DFT results

Formula  Symmetry  Theory  Bulk modulus [GPa]  lab value
Fe5Nb2Zr  P6_3mc, no. 186  DFT (r2SCAN)  153  -
Nb2Mn3Al  P63/mmc  r²SCAN+rVV10  119  -
α-MnAs  P63/mmc  DFT (r2SCAN)  69  bulk modulus = 28.8 GPa (single crystal, Reuss value from compliances measured by Dörfler and Bärner)
CdHg2SeS2  Cmc2_1, no. 36  r²SCAN+rVV10  59  -
CrBaSb  P4/nmm, no. 129  r²SCAN+rVV10  41  -
Sn2BaSb2  P6_3/mmc, no. 194  r²SCAN+rVV10  39  -
Zn3Pd2Co2  I4/mmm, no. 139  DFT (r2SCAN)  160  -
SiB4CO6  F-43m, no. 216  DFT (r2SCAN)  295  -
Ru2Cr  Cmcm, no. 63  DFT (r2SCAN)  242  -
Cr4Cu8Ge7O24  P2/m, no. 10  r²SCAN+U  133  -
Cr3S4  I4_1/amd, no. 141  DFT (r2SCAN)  77  -
VMgSe2  R-3m, no. 166  DFT (r2SCAN)  74  -
Ba2Sb2O5  Pnma  DFT (r2SCAN)  41  -
Ir2FeMg  Fm-3m, no. 225  DFT (r2SCAN)  211  -
FeAlO3  C2/m  r²SCAN+U  176  -
WReC2  Imm2  DFT (r2SCAN)  422  -